Computed values

When Ga substituting for C in MoCSi (space group I4mm) (1 in 9) is calculated with PBEsol, the DOS near E_F (about ±0.4 eV) is 0.508 states/eV per atom.

When the point defect Ta_Sc in B2 RuSc (1 in 16) is calculated with r2SCAN, the DOS near E_F (about ±0.4 eV) is 0.748 states/eV per atom.

When CaCo2As2 (space group I4/mmm) is calculated with LDA, the DOS near E_F (about ±0.4 eV) is 0.727 states/eV per atom, the spin polarization ratio near the Fermi energy is 3.47 % and the maximum local spin moment is 0.563 Bohr magnetons. Measurements on it find an ordered moment of 0.37 μB (for Co, 10 K, saturation magnetisation).

When a neutral N vacancy (next to 3 Hf and 3 Zr) in Hf3Zr2N5 (space group C2/m) (30-atom cell) is calculated with PBEsol (remark: doubtful: it relaxed to a cell whose proportions differ from the given one's by over 8%), the DOS near E_F (about ±0.4 eV) is 0.315 states/eV per atom.

We ran LDA on HfSTe (space group P3m1) and found that its DOS near E_F (about ±0.4 eV) is 0.226 states/eV per atom.

When the point defect Sb_Bi in C15 Bi2K (1 in 16) is calculated with PBE (remark: doubtful: the k-mesh, or the interpolation on it, may be too coarse), the DOS near E_F (about ±0.4 eV) is 0.303 states/eV per atom.

When the neutral point defect V_O (next to 3 Fe) in FeMnIn2O6 (space group P-6m2) (30-atom cell) is calculated with PBEsol, the DOS near E_F (about ±0.4 eV) is 0.315 states/eV per atom, the spin polarization ratio near the Fermi energy is -32.95 %, the total spin moment m_s of the cell is 19.7 Bohr magnetons and the maximum local spin moment is 3.445 Bohr magnetons.

We ran PBE on the point defect Ga_Fe (next to 4 Fe, 4 Ni and 4 Pt) in Ni3Pt2Fe3 (space group P-4m2) (8.33% Ga) and found that its DOS near E_F (about ±0.4 eV) is 0.948 states/eV per atom, its spin polarization ratio near the Fermi energy is -51.07 %, its total spin moment m_s of the cell is 41.91 Bohr magnetons and its maximum local spin moment is 2.902 Bohr magnetons.

When a neutral S-on-Sn antisite (site 2 of 2) in Ti2Sn2S7Te (space group Pm) (24-atom cell) is calculated with PBE+D3(BJ) (remark: doubtful), the DOS near E_F (about ±0.4 eV) is 0.164 states/eV per atom.

When a neutral S vacancy (site 6 of 8) in NbWMo2S8 (space group P1) (24-atom cell) is calculated with PBE+rVV10L, the DOS near E_F (about ±0.4 eV) is 0.247 states/eV per atom.

When the point defect Si_Al in Al2RhLi (space group Fm-3m) (1 in 16) is calculated with vdW-DF-cx, the DOS near E_F (about ±0.4 eV) is 0.358 states/eV per atom.

We ran PBEsol on the neutral point defect N_i in CuCs2F6 (space group Fm-3m) (36-atom cell) (remark: doubtful) and found that its DOS near E_F (about ±0.4 eV) is 0.415 states/eV per atom.

We ran RPBE on the neutral point defect V_Pd in PdCoTe4 (space group P2/m) (24-atom cell) and found that its DOS near E_F (about ±0.4 eV) is 0.510 states/eV per atom.

When Si2GeC (space group P63mc) is calculated with AM05, the DOS near E_F (about ±0.4 eV) is 0.200 states/eV per atom.

When ordered Hf0.8Ti0.2N (space group I4/mmm) is calculated with PBEsol, the DOS near E_F (about ±0.4 eV) is 0.337 states/eV per atom.

When anatase IrO2 (space group I41/amd) is calculated with r2SCAN+D3(BJ)-ATM, the DOS near E_F (about ±0.4 eV) is 0.511 states/eV per atom.